Computed values

B7N3As2Sb2 (space group No. 160) by PET-MAD-S 1.6 (machine-learned potential) (remark: without LO-TO splitting) -> top zone-centre optical mode 1171 cm⁻¹
cesium uranium zirconium telluride CsUZrTe5 (space group No. 51), [001], [010] shear strain component = +1.5% by hybrid DFT (HSE06) -> mean density of states in a window of roughly ±0.4 eV centred on EF 0.234 states/eV per atom, spin polarization near the Fermi level 9.57 %, largest local spin magnetic moment μ_spin 1.996 μB
rhodium nickel platinum germanide Rh4Ni3PtGe4 (space group No. 215), pressure: 6 GPa by hybrid DFT (HSE06) -> V/N 14.2 Å3/atom
rubidium cadmium tin telluride Rb2CdSnTe4 (space group No. 121) by DFT (r2SCAN) -> hole effective mass mh* harmonically averaged over directions 0.762 m_e, isotropic shear modulus μ (Hill approximation) 10.24 GPa, E_Hill 25.66 GPa, elastic modulus C11 29.05 GPa, elastic modulus C12 10.39 GPa
B2NSb, sheet by DFT (r2SCAN) -> conduction band minimum below the vacuum level 4.34 eV
CO2 (space group Pbcn) by HSE06+D3 -> V/N 15.5 Å3/atom [experimental value: CO2 (Pa-3): volume = 14.82 Å³/atom (150 K, diffraction)]
Si6S5 (space group No. 12) by TM -> theoretical band-gap energy 0.00 eV
ScSbGa2O6 (space group R3), on the lattice of ScSbIn2O6 by DFT-PBEsol -> conduction-band effective mass 0.93 m_e